DFT results

Na2 O8 P1 Tm1 W1 [Ibca, No. 73]
functional: r2SCAN shifted to the HSE06 gap
a-axis refractive index at 589 nm: 1.71
refractive index nb at 589 nm: 1.75
refractive index n in the crystallographic c direction at λ = 589 nm: 1.72

As1 Ge1 Se2 Th4 [P2/m, No. 10]
functional: r2SCAN+rVV10
average volume of thorium atoms by Bader partitioning: 24.2 Å^3
average volume of germanium atoms by Bader partitioning: 30.0 Å^3
average volume of arsenic atoms by Bader partitioning: 29.6 Å^3
average volume of selenium atoms by Bader partitioning: 29.1 Å^3

Na1 O6 Si2 Y1 [C2/c, No. 15]
functional: DFT (r2SCAN)
m*h,b: 1.9 m_e

Cs2 Fe1 S4 Ti1 [Fddd, No. 70]
functional: r2SCAN+rVV10
energy above the convex hull: 2 meV per atom
cohesive energy Ec: 4.36 eV atom⁻¹
D_calc: 3.45 g/cm³

Fe2 Si5 Ti4 [Ibam, No. 72]
functional: DFT (r2SCAN)
formation enthalpy: -0.6 eV atom⁻¹

hexagonal MnNiGa
functional: DFT (r2SCAN)
atomic volume: 13 A^3/atom

La3 Mg4 Pt4 [Immm, No. 71]
functional: DFT (r2SCAN)
unscreened free-electron (Drude) plasma energy: 3.13 eV
lowest of the three principal unscreened plasma energies: 2.66 eV
lowest-energy plasmon: 11.29 eV
−ε′/ε″ (633 nm): 0.46
solar energy absorption of an opaque layer: 39 %
daylight transmission at 10 nm thickness: 35 %

C1 Sc1 Te1 Y1 [P63mc, No. 186]
functional: DFT (r2SCAN)
imaginary part of the interband dielectric function at 0.5 eV: 3.9
imaginary part of the interband dielectric function at 0.75 eV: 0.56
imaginary part of the interband dielectric function at 1 eV: 4.5
imaginary part of the interband dielectric function at 1.25 eV: 8.5
imaginary part of the interband dielectric function at 1.5 eV: 11
imaginary part of the interband dielectric function at 2 eV: 11

Al1 Ba2 Cu1 F9 [P21, No. 4]
functional: r2SCAN+U
average Bader charge of Ba: 1.76 e
average Bader charge of Cu: 1.43 e
average Bader charge of Al: 2.63 e
average Bader charge of F: -0.84 e

K1 Mo3 S3 [P63/m, No. 176]
functional: DFT (r2SCAN)
nearest-neighbour Mo–S distance: 2.49 Å
nearest-neighbour K–S distance: 3.42 Å

Cu1 F1 Se1 Sr1 [P4/nmm, No. 129]
functional: hybrid DFT (HSE06)
theoretical direct band gap: 2.49 eV
theoretical band gap in the presence of spin-orbit coupling: 2.45 eV
measured: Cu1 F1 Se1 Sr1 (P4/nmm): band gap 2.8 eV (film, UV-vis-NIR optical transmission), optical gap 2.8 eV (at an unstated temperature, by optical transmission, on a film)

C8H22Br2Si3 [C2/c]
functional: r2SCAN+rVV10
atomic volume: 11 A^3/atom